Within HSE06, tetragonal AgPtZn$_2$ (space group P4/mmm) is found to have a calculated band gap of 0.00 eV. Within HSE06, orthorhombic PbLi$_2$SSe$_2$ (space group Cmc2$_1$) is found to have a calculated band gap of 1.77 eV. wurtzite ZnSe (+5.4% shear strain between [11-20] and [1-100]) was studied in r2SCANh, where its calculated band gap equals 2.39 eV. As measured, ZnSe (P63mc) has a band gap of 2.87 eV (at 15 K, by transmission spectroscopy, on a single crystal). Within HSE06, TaTe4 (space group P4/mcc) (+0.8% uniaxial strain along [001]) is found to have a calculated band gap of 0.00 eV. In experiments on unstrained TaTe4 (P4/mcc), the band gap is 0 eV (metallic, no gap).